HISS predicts that the (010) CoMgAs surface (space group Pnma) (7.9 Å film) (remark: doubtful) has a calculated band gap of 0.40 eV.
GW (G0W0 from r2SCAN) gives the (001) surface of α-cristobalite BeF2 (space group P41212) (6.6 Å film) (remark: doubtful) a calculated band gap of 12.64 eV.
HISS predicts that a slab model of the (100) surface of Ir3W (about 9 Å thick ({0001} on the underlying hexagonal axes), with Rh for the outermost Ir) has a calculated band gap of 0.00 eV.
HSE06 gives the (001) Co2IrW surface (space group Cmcm) (8.3 Å film) a calculated band gap of 0.00 eV.
LDA predicts that NiZn2Ba3O6 (space group C2) has a calculated band gap of 0.00 eV.
N12 gives the (010) AlGa5Co6 surface (space group Cmmm) (12.0 Å film) a calculated band gap of 0.00 eV.
HSE06 gives Ga2S2Te (space group I41md) a calculated band gap of 3.08 eV.
HISS predicts that a sheet of Hf3PtSe8 (space group C2/m) (1 layer) has a calculated band gap of 1.55 eV.
r2SCAN+SOC gives the (100) Pt2LaMg2 surface (space group I4/mmm) (8.1 Å film) a calculated band gap of 0.00 eV.
r2SCAN predicts that the (11-20) surface of Ba4SSe3 (space group R-3m) (11.5 Å film) has a calculated band gap of 1.92 eV.
HSE06 gives a slab model of the (11-20) surface of Zr4GeC2As (about 8 Å thick, with Sc for the outermost Zr) a calculated band gap of 0.00 eV.
HSE06 predicts that the (11-20) PtBaTe surface (space group P63/mmc) (4.6 Å film) has a calculated band gap of 0.67 eV.
PBEsol gives PtFe5Pd (space group Cm) a calculated band gap of 0.00 eV.
HSE06 gives the (101) surface of Rb2TiCl4Br2 (space group I4/mmm) (11.7 Å film) a calculated band gap of 3.20 eV.
PBEsol gives Ce2SO3 (space group Pn-3m) a calculated band gap of 1.42 eV.
HSE06 gives the (010) VCsO3 surface (space group Pbcm) (12.1 Å film) a calculated band gap of 4.53 eV. In the lab, bulk VCsO3 (Pbcm) shows an optical gap of 3.4 eV (absorption edge, approximate).
HSE06 predicts that the (10-10) surface of MgCd2S3 (space group P-3m1) (9.8 Å film) has a calculated band gap of 1.46 eV.
HSE06 predicts that alpha-ZrSi (space group Pnma) has a calculated band gap of 0.00 eV. Experimentally, ZrSi (Pnma) has a band gap of 0 eV (B27, metallic, no gap).
HSEsol gives wurtzite CdTe a calculated band gap of 1.55 eV. Experimentally, CdTe (P63mc) has a band gap of 1.47 eV (film, UV-Vis absorption).
HSE06 gives NiF3 (space group R-3) (remark: doubtful: the result may owe much to the strain of another method's geometry) a calculated band gap of 1.03 eV.
PBE0 gives CuLiMgSiSTe3 (space group P1) a calculated band gap of 2.69 eV.
OFR2 gives Cr3Mo2C2 (space group C2/m) a calculated band gap of 0.00 eV.
HSE06 predicts that CaMgPd (space group Pnma) has a calculated band gap of 0.00 eV.
PBEsol+DMFT gives the (010) PdMn2Sc3Ge3 surface (space group Amm2) (16.9 Å film) (remark: not the ground state) a calculated band gap of 0.00 eV.